DFT results

formula	space group	system	theory	remark	result	experiment
Mg-Pd compound MgPd₅	Cmmm	under 1.5 GPa	PBEsol	-	DOS within ~0.2 eV of E_F 1.025 states/eV per atom	-
HfTiSe₂Te₂	P3m1	(0001) plane strained biaxially by +2%	r²SCAN+rVV10	-	cell parameter a 3.843 Å; lattice parameter c 12.79 Å; ρ 6.491 g/cm³; average nearest-neighbor distance 2.696 Å; shortest Te–neighbor distance in the first coordination shell 2.826 Å; longest center-to-vertex distance in the Te coordination polyhedron 2.881 Å	-
Sc-Rh-Cu-Au compound ScRhCuAu	Pmmm	using the ScRhPtAu cell parameters	HSEsol	-	DOS within ~0.2 eV of E_F 0.151 states/eV per atom; Fermi velocity averaged over the Fermi surface 7.083 10⁵ m/s	-
Ti-Ag-Au compound TiAgAu	I4mm	-	AM05	-	magnetic moment 0.10 Bohr magnetons per atom	-
Ti-Ta-Nb-Al compound TiTaNbAl	F4̄3m	-	PBEsol	-	elastic stiffness constant C44 67.61 GPa; Poisson's ratio (Hill) 0.363; polycrystalline longitudinal sound velocity 5.120 km/s; v_t (polycrystal) 2.371 km/s; θ_D^el 311.0 K	-
SnBi2Te4	R-3m	-	SCAN+rVV10	-	mean atomic volume 33.5 A^3/atom	-
CdSiF₆	R3̄	-	PBEsol	-	m_e* 0.59 m₀	-
Ba-Ca-Pb-Bi compound BaCaPbBi	Pmmm	-	r2SCAN	-	formation enthalpy -0.74 eV/atom	-
Ag-Cu-Sn compound AgCu₄Sn	F4̄3m	-	PET-MAD-S 1.6 (machine-learned potential)	-	lowest optical-branch frequency at the BZ center (negative for an imaginary mode) 64.54 cm⁻¹	-
HfPbSi₂O₈	I4̄m2	-	PBEsol	-	elastic stiffness constant C13 134.4 GPa; elastic stiffness constant C33 422.8 GPa; elastic stiffness constant C44 83.37 GPa; Poisson's ratio (Hill) 0.308; polycrystalline longitudinal sound velocity 6.543 km/s; v_t (polycrystal) 3.446 km/s	-
Ga	Cmcm	-	r2SCAN	without LO-TO splitting	highest Γ-point phonon frequency 192 cm⁻¹	Ga (Cmce): highest zone-centre phonon = 246 cm⁻¹ (Raman scattering)
Cs₃F₂Br	P3̄m1	(101̄0) plane strained biaxially by -4.5%	HSE06	-	calculated direct band gap 5.571 eV	-
ScRhS	F-43m	-	HSE06	-	m_e* 0.11 m₀	-
2H-Si₀.₅Ge₀.₅	-	-	r2SCAN	-	mean atomic volume 21.3 A^3/atom	-
Cd-Ag-Bi compound CdAgBi	P6₃mc	-	HSE06	-	lowest optical-branch frequency at the BZ center (negative for an imaginary mode) 35.67 cm⁻¹	-
vanadium boride VB₃	R3̄m	-	r2SCAN	-	elastic stiffness constant C33 207.3 GPa; elastic stiffness constant C44 213.0 GPa; Poisson's ratio (Hill) 0.217; polycrystalline longitudinal sound velocity 10.39 km/s; v_t (polycrystal) 6.248 km/s; θ_D^el 1011 K	-
Pb₂Mg₂SeSTe₂	Pm	-	r2SCAN	doubtful	m_e* 0.27 m₀	-
Zr₃TiP₂Te₄	Pm	-	optB88-vdW	-	DOS within ~0.2 eV of E_F 0.438 states/eV per atom	-
LaFe2C2	I4/mmm	+4.5% biaxial strain in the (001) plane, other dimensions held	MS1	-	DOS within ~0.2 eV of E_F 0.518 states/eV per atom; elastic strain energy 51.65 meV per atom; direction-averaged in-plane stress σ_ip (positive for tension) 14.77 GPa	-
KInO2	Pna21	-	MACE-MPA-0+D3(BJ) (machine-learned potential)	-	lowest optical-branch frequency at the BZ center (negative for an imaginary mode) 73.58 cm⁻¹	-
scandium gallium aluminum nitride Sc₃GaAl₂N₆	P3m1	using the In₃GaAl₂N₆ cell parameters	MACE-MPA-0 (machine-learned potential)	without LO-TO splitting	highest Γ-point phonon frequency 661 cm⁻¹	-
BaInAlGe2	P3m1	-	r2SCAN	without LO-TO splitting	highest Γ-point phonon frequency 252 cm⁻¹	-
fluorite ThO₂	-	under 12 GPa	PET-MAD-S 1.6 (machine-learned potential)	-	mean atomic volume 13.8 A^3/atom	ThO2 (Fm-3m) at ambient pressure: volume = 14.57 Å³/atom (diffraction)
molybdenum zirconium nitride Mo₄ZrN₄	I4/m	-	SevenNet-l3i5 (machine-learned potential)	without LO-TO splitting	highest Γ-point phonon frequency 608 cm⁻¹	-
Ga₄SiO₈	C2/m	-	PBEsol	-	formation enthalpy -2.10 eV/atom	-
magnesium mercury zinc telluride MgHgZn₂Te₄	P3m1	(0001) plane strained biaxially by -3%	HSE06	-	calculated direct band gap 1.258 eV; elastic strain energy 15.32 meV per atom; direction-averaged in-plane stress σ_ip (positive for tension) -2.665 GPa	-
Cd₂Sn₂As₂PSb	C2	-	LDA	-	highest Gamma-point phonon wavenumber of the calculated cell 315.8 cm⁻¹	-
CaGeIn₄O₈	R3m	-	r2SCAN	-	mean atomic volume 13.9 A^3/atom	-
yttrium vanadium oxide YVO₄	Cmcm	-	PBEsol	without LO-TO splitting	highest Γ-point phonon frequency 931 cm⁻¹	YVO4 (I41/amd): highest zone-centre phonon = 891.1 cm⁻¹ (Raman)
Sn₂TiS₂Se₄	P3̄m1	(0001) plane strained biaxially by +3%	CAM-B3LYP	-	calculated direct band gap 3.417 eV	-
Eu-Ca-Zn compound EuCa₃Zn₂	P4mm	-	PBEsol	doubtful	DOS within ~0.2 eV of E_F 1.052 states/eV per atom	-
α-cristobalite SiO₂	-	(110) plane strained biaxially by -1%	PET-MAD-S 1.6 (machine-learned potential)	-	elastic strain energy 0.452 meV per atom; direction-averaged in-plane stress σ_ip (positive for tension) -0.492 GPa	-